Simulation summary

Sn₃Si₃N₈ (space group Pm); r2SCAN; computed energy gap: 1.9 eV
rhombohedral perovskite BiAlO₃; HSE06@PBE; computed energy gap: 4.0 eV
elemental antimony (Sb) (space group Cmce), at 2 GPa; vdW-DF-C09; computed energy gap: 0.0 eV; vs observed: Sb (amorphous) at ambient pressure: band gap 0.1 eV
SnSi₅C₆ (space group Cm), -1.2% biaxial strain in the (001) plane; HSE06; computed energy gap: 2.8 eV
Li2TaAsO6 (space group R3); TPSS; computed energy gap: 2.8 eV
CdHgTe₂ (space group P4̄m2); r2SCAN; computed energy gap: 0.3 eV
γ-Si3N4 (space group Fd-3m); SCAN; computed energy gap: 4.0 eV; vs observed: band gap 4.8 eV (cubic spinel, powder, soft X-ray absorption and emission spectroscopy)
Pb₂WO₅ (space group C2/m); PBE; computed energy gap: 3.1 eV; vs observed: band gap 3.9 eV (powder, UV/Vis reflectance absorption edge)
P₄As (space group I4/mmm); PBE+rVV10L; computed energy gap: 0.0 eV
dithallium oxide (Tl₂O), two-dimensional crystal, +3% biaxial strain in its plane; HSE06@PBE; computed energy gap: 1.7 eV
high-temperature clinoenstatite (MgSiO3) (space group C2/c), +2% uniaxial strain along [010]; HSE06@PBE; computed energy gap: 6.5 eV; vs observed: unstrained MgSiO3 (enstatite, Pbca): band gap 8.8 eV (300 K, normal-incidence specular reflectance)
Ga₃Te₂Se, two-dimensional crystal, +1.5% biaxial strain in its plane; PBE0@PBE; computed energy gap: 2.6 eV
spinel CoNi2S4 (space group Fd-3m), -1.2% biaxial strain in the (001) plane; PBEsol; computed energy gap: 0.0 eV; vs observed: unstrained CoNi2S4 (spinel, Fd-3m): band gap 0 eV (metallic, no gap)
SnPtTe4 (space group P3m1); r²SCAN+D3(BJ); computed energy gap: 0.0 eV
zirconium(IV) silicate (ZrSiO₄) (space group P2); LDA; computed energy gap: 4.6 eV; vs observed: ZrSiO4 (amorphous): band gap 6.0 eV
Pb₂TiHfO₆ (space group Amm2); r2SCAN; computed energy gap: 2.6 eV
Mg4Se3Te (space group P3m1), +0.8% uniaxial strain along [1-100]; PBEsol; computed energy gap: 1.6 eV
MgSnO₂ (space group R3m); PBE; computed energy gap: 0.2 eV
NbVN₂ (space group P6̄m2); HSEsol; computed energy gap: 0.0 eV
Hf₂ZrS₅Se (space group P3m1), -0.75% biaxial strain in the (0001) plane; HSE06@PBE; computed energy gap: 1.3 eV
InAl₅N₆ (space group Cm), +1.2% biaxial strain in the (100) plane; HSE06@PBE; computed energy gap: 3.9 eV
ferroelectric orthorhombic zirconium(IV) oxide; HSE03; computed energy gap: 5.3 eV; vs observed: ZrO2 (phase not stated): band gap 5.8 eV
InGaAl₂Se₆ (space group R3); mBJ; computed energy gap: 0.8 eV
YPb₂Ge₂ (space group P3̄m1); r2SCAN; computed energy gap: 0.0 eV
MoPO₅ (space group P4/n); vdW-DF-cx; computed energy gap: 0.5 eV
YSc₃InN₅ (space group Imm2), at 15 GPa; SCAN; computed energy gap: 1.0 eV
W₄Se₅Te₃ (space group Cm), +3.6% shear strain between [100] and [010]; PBE; computed energy gap: 0.8 eV
CaAl₂HfO₆ (space group Imm2), +2.4% uniaxial strain along [100], other dimensions held; LDA; computed energy gap: 4.0 eV
tin(IV) oxide (SnO₂) (space group P3₂21); r2SCAN; computed energy gap: 2.3 eV; vs observed: SnO2 (tetragonal, P42/mnm): band gap 3.54 eV (300 K)
TiO2 (space group P3221), +1.5% biaxial strain in the (0001) plane; r2SCAN; computed energy gap: 4.0 eV; vs observed: unstrained TiO2 (phase not stated): band gap 3.0 eV (bulk)
Cu2CdSnO4 (space group P-3m1), +1.5% biaxial strain in the (0001) plane; PW91; computed energy gap: 0.0 eV
rock-salt caesium fluoride (space group Fm3̄m); HSE06@PBE; computed energy gap: 7.4 eV; vs observed: band gap 9.8 eV (rock salt, mostly low-temperature values)